DFT results

CdPbTe2 [P3m1] / MACE-MPA-0 (machine-learned potential) / cell volume per atom 42.5 A^3/atom
cubic diamond (C), under biaxial strain of +3% in the (001) plane / AIREBO (force field) / E_strain 34.58 meV atom⁻¹ / mean in-plane normal stress in the tension-positive convention 30.49 GPa
rhombohedral NbTi6N7 [R-3m, no. 166], -1.5% uniaxial deformation along [0001] / PBE / cell volume per atom 9.7 A^3/atom
tetragonal ordered PbHf0.5Ti0.5O3 [P4mm, no. 99] / SevenNet-l3i5 (machine-learned potential) (remark: without LO-TO splitting) / top zone-centre optical mode 763 1/cm
orthorhombic Hg4Eu7Li4Ge10 [Cmmm, no. 65] / PBE+U / magnetization M 1.98 μ_B/atom
monoclinic Al5InN6 [Cm, no. 8] / PBE / conduction-band effective mass 0.27 m_0
zinc-blende Si0.5Ge0.5, shear strain of +3.38% between the [110] and [001] directions / GFN1-xTB (tight binding) / calculated bandgap energy 0.21 eV; vs measured: Si0.5Ge0.5 (alloy, amorphous): optical gap 1.45 eV (film, hydrogenated a-Si,Ge:H, about 50 at.% Ge, glow discharge, Tauc plot)
SrCu2Ga [R-3m], +0.5% uniaxial strain along [0001] / r2SCAN / cell parameter a 4.245 angstrom / cell length c 16.03 angstrom / calculated density 5.663 g cm⁻³ / average nearest-neighbor distance ⟨d_NN⟩ 2.610 angstrom / smallest first-neighbour distance of copper 2.475 angstrom / maximum first-shell bond length around copper 2.546 angstrom; vs measured: unstrained SrCu2Ga (R-3m): a = 4.271, c = 15.925 Å (diffraction)
orthorhombic AlGa2As3 [Imm2, no. 44], (001) in-plane biaxial strain of +2%, no out-of-plane cell relaxation / revPBE / conduction-band effective mass 0.05 m_0
hexagonal AlBAs2 [P-6m2, no. 187] / PBE+D3(BJ) (remark: without LO-TO splitting) / top zone-centre optical mode 573 1/cm
rutile (TiO2), (001) in-plane biaxial strain of +1.5%, no out-of-plane cell relaxation / GW (G₀W₀@PBE) / calculated smallest direct gap 3.245 eV; vs measured: unstrained TiO2 (rutile, P42/mnm): smallest direct gap 3.2 eV
Ga3P2Sb [P3m1] / PBEsol+D3 / mean density of states in a window of roughly ±0.2 eV centred on E_F 0.031 states/eV per atom